Simulation summary

Crystal, Symmetry, System, Method, Remark, Result, observed
Ag3Cu3Sn2, "Pm, no. 6", "[001] axis strained by +2%, remaining dimensions unchanged", DFT-PBE, -, average DOS within approximately ±0.2 eV of the Fermi level 0.264 states/eV per atom; elastic strain energy 2.288 meV per atom; uniaxial tensile stress (negative in compression) 1.973 GPa, -
HfTa2Nb2C5, "Imm2, no. 44", -, DFT-PBE, -, lattice parameter a 3.193 Å; unit cell dimension b 4.500 Å; length of lattice vector c 15.96 Å; ρ 11.39 g cm⁻³; ⟨dNN⟩ 2.242 Å; shortest bond length from Hf to its first coordination sphere 2.250 Å, -
RuCo2PdSi8, "Pmmm, no. 47", -, MACE-MPA-0 (machine-learned potential), -, G_Hill 35.89 GPa; polycrystalline Young's modulus (Hill) 100.3 GPa, -
Mn2Ni4ZnGe, "C2/m, no. 12", "ε_[001] = -1.2%, uniaxial", DFT-PBEsol, -, lattice parameter a 7.680 Å; unit cell dimension b 3.726 Å; length of lattice vector c 7.321 Å; ρ 8.704 g cm⁻³; ⟨dNN⟩ 2.477 Å; shortest bond length from Mn to its first coordination sphere 2.474 Å, -
ordered Ga0.5Al0.5N, "P3m1, no. 156", (0001)-plane biaxial strain: -0.8%, DFT-PBEsol, -, mean atomic volume 11 A^3/atom, -
OsAl2, "I4/mmm, no. 139", (001)-plane biaxial strain: +1.6%, DFT-r2SCAN, "doubtful: the k-points may have missed a band edge, or a crossing of bands", calculated band-gap energy 0.4 eV, -
CrI2, "P21, no. 4", -, r2SCAN+D3(BJ), -, lattice parameter a 3.909 Å; unit cell dimension b 13.57 Å; length of lattice vector c 4.234 Å; ρ 5.082 g cm⁻³; ⟨dNN⟩ 2.742 Å; β (conventional cell) 117.2 deg, "CrI2 (monoclinic, C2/m): density = 5.196 g/cm³"
InGaN2, P-4m2, +1.5% uniaxial strain along [001], DFT (LDA), without LO-TO splitting, highest Γ-point phonon frequency 632 1/cm, -
ordered KBr0.5I0.5, "P4/mmm, no. 123", -, PET-MAD-S 1.6 (machine-learned potential), -, single-crystal elastic constant C44 11.06 GPa, -
Ni2Cu3, C2/m, +0.75% biaxial strain in the (100) plane, PET-MAD-S 1.6 (machine-learned potential), -, "elastic strain energy 1.044 meV per atom; average in-plane normal stress (+ tensile, − compressive) 2.050 GPa", -
ordered AlAs0.125P0.125Sb0.75, "Amm2, no. 38", +5.4% shear deformation between [001] and [100], DFT-PBEsol, -, elastic strain energy 9.853 meV per atom; τ 2.147 GPa, -
berlinite (AlPO4), P3121, +1.5% uniaxial strain along [11-20], DFT (LDA), -, mean atomic volume 12 A^3/atom, unstrained AlPO4 (P3121): volume = 12.89 Å³/atom (diffraction)
ordered In0.5GaAl0.5Se3, "R3, no. 146", -, revPBE+D3(BJ), doubtful, average DOS within approximately ±0.2 eV of the Fermi level 0.012 states/eV per atom, -
Al2Ga2SiO8, "C2/m, no. 12", "[100] axis strained by +1.6%, remaining dimensions unchanged", PET-OMat-S (machine-learned potential), -, elastic strain energy 1.737 meV per atom; uniaxial tensile stress (negative in compression) 3.364 GPa, -
PdCo3, P-6m2, -, DFT-PBE, -, average DOS within approximately ±0.2 eV of the Fermi level 1.044 states/eV per atom; ⟨vF⟩ 2.917 10⁵ m/s; spin polarization near EF -69.83 %; largest single-site spin moment (m_max) 1.774 μ_B, -
ordered Hf0.5Zr0.5NiSi2, "Pm, no. 6", (001)-plane biaxial strain: +1.5%, PET-OMat-S (machine-learned potential), -, mean atomic volume 15 A^3/atom, -